Computed values

Compound, Symmetry, System, Method, Result, observed
trigonal AlGa2N4Sc, P3m1, -, r2SCAN, computed band gap 2.9 eV, -
rhombohedral BLaN2, R-3m, -0.75% (10-10) biaxial strain, MS2, computed smallest direct gap 3.377 eV, -
RbNaHgF6, P312, on the lattice of CsNaHgF6, SevenNet-0 (machine-learned potential), lowest optical phonon at the zone centre (negative if imaginary) 56.53 cm⁻¹, -
rhombohedral Cl6K2RbSc, R-3, uniaxial [11-20] strain of +1.5%, MACE-MPA-0 (machine-learned potential), volume 33 Å³ per atom, -
ZnGeSe3, R-3, -, r2SCAN+D3(BJ), lattice constant a 6.430 Å; lattice constant c 18.77 Å; density 5.557 g/cm³; mean distance to the nearest neighbour 2.407 Å; mean distance from Ge to its 6 nearest neighbours 2.558 Å, -
Hf2CSi, Pmn21, -, PBEsol, bulk modulus 69 GPa, -
orthorhombic ordered Hf0.25Zr0.75O2, C222, constrained to the HfTi3O8 lattice, SCAN+rVV10, computed smallest direct gap 4.814 eV, -
A15 Nb3Sn, Pm-3n, -, r2SCAN, volume 19 Å³ per atom, volume 18.64 Å³/atom (diffraction)